Computed values

compound	symmetry	case	lab value	method	result
trigonal Ca6N3H2Br	#164	-	-	r2SCAN	atomic volume 17.4 Å³ per atom
Cu2Te	Fm-3m	-	-	derived from VASP (r2SCAN) and from the RPA on formation and cohesion (on r2SCAN's orbitals)	RPA formation energy minus that of the density functional -0.109 eV atom⁻¹
orthorhombic Ba2GaSbS5	#62	-	-	r2SCAN	optical dielectric constant calculated with r2SCAN 5.62
anti-Ruddlesden–Popper Ba4As2O	-	-	-	r2SCAN+rVV10	magnetization M 0.00 μB/atom
tetragonal Zn4MnTe4Se	#82	-	-	r2SCAN+rVV10	maximum local moment m_max 4.34 μB; magnetization 0.00 T; ferromagnetic stabilization energy relative to the lowest competing magnetic order -5 meV per magnetic atom
rhombohedral Sc5MgCo4	#166	-	-	r2SCAN	atomic volume 17.0 Å³ per atom
tetragonal ScAu8	#139	(110) surface	-	r2SCAN	E_vac − E_F 4.83 eV
monoclinic Li4Ni3Sn3Nb2O16	#8	-	-	r2SCAN+U	magnetization M 0.00 μB/atom
Sc4ZnS2	Cmcm	-	-	r2SCAN	bulk modulus B 88 GPa
hexagonal Ni6Ge2B	#189	-	-	r2SCAN	calculated VBM–CBM gap 0.00 eV
monoclinic C6H2N2TeBr2	#14	-	-	r2SCAN	mass density 3.04 g cm⁻³; formation energy with respect to competing phases 421 meV/atom; cohesive energy of the solid 4.77 eV atom⁻¹
BaBe2(PO4)2	P-3m1	-	-	r2SCAN	ΔE_f -2.92 eV atom⁻¹
MoAlB MAB phase	-	-	volume = 11.61 Å³/atom (diffraction)	PBEsol	atomic volume 11.5 Å³ per atom
orthorhombic BaMnGeS4	#43	-	-	r2SCAN+rVV10	ΔE_f -1.29 eV atom⁻¹
tetragonal Mn5Co3	#123	-	-	r2SCAN	magnetization M 0.51 μB/atom
orthorhombic ScMn2BC	#63	(100) surface	-	r2SCAN	surface energy γ 2.63 J m-2
orthorhombic CuCdVO4	#63	-	-	HSE06	calculated E_g^dir 2.43 eV
hexagonal TiCrAs	#189	-	-	r2SCAN	atomic volume 14.9 Å³ per atom
orthorhombic iron diarsenide	#58	-	-	r2SCAN	magnetization M 0.00 μB/atom
orthorhombic ZnGaON	#26	-	-	r2SCAN	bulk modulus B 160 GPa
vanadium aluminum carbide MAX phase	-	-	formation enthalpy = -188 kJ/mol (give or take 0.037, at 298 K, from a reaction's equilibrium temperature)	MS2	ΔE_f -0.53 eV atom⁻¹
triclinic MgV3O8	#1	-	-	r2SCAN	maximum local moment m_max 0.64 μB; magnetization 0.08 T
Sc5Ti3N8	R-3m	-	-	r2SCAN	magnetization M 0.00 μB/atom
franklinite (zinc ferrite)	-	-	shear modulus = 62.5 GPa (single crystal, Hill average of ultrasonic elastic constants of Watanabe et al.)	r2SCAN	shear modulus G 71 GPa; Young's modulus 188 GPa
tetragonal KLiSe	#129	-	-	r2SCAN+rVV10	mass density 2.89 g cm⁻³; formation energy with respect to competing phases -59 meV/atom; cohesive energy of the solid 3.16 eV atom⁻¹
monoclinic strontium gallate	#5	-	-	HSE06	calculated E_g^dir 4.66 eV
hexagonal La2O3	P-3m1	-	band gap = 5.4 eV (single crystal, optical absorption edge)	G0W0 with spin-orbit coupling	calculated VBM–CBM gap 5.73 eV
calcium oxide	-	-	-	diffusion Monte Carlo on cohesion (with LDA's fixed nodes, against r2SCAN)	ΔE_coh (DMC − DFT) -0.19 eV atom⁻¹
α-beryllium hydride	#72	-	-	r2SCAN+rVV10	magnetization M 0.00 μB/atom
monoclinic GdMo2SbO9	#15	-	-	r2SCAN+U	ΔE_f -2.30 eV atom⁻¹
cubic KSrCeSbO6	#216	-	-	r2SCAN	mass density 5.46 g cm⁻³; formation energy with respect to competing phases 24 meV/atom; cohesive energy of the solid 5.26 eV atom⁻¹
anorpiment (arsenic trisulfide)	-	-	-	r2SCAN+rVV10	magnetization M 0.00 μB/atom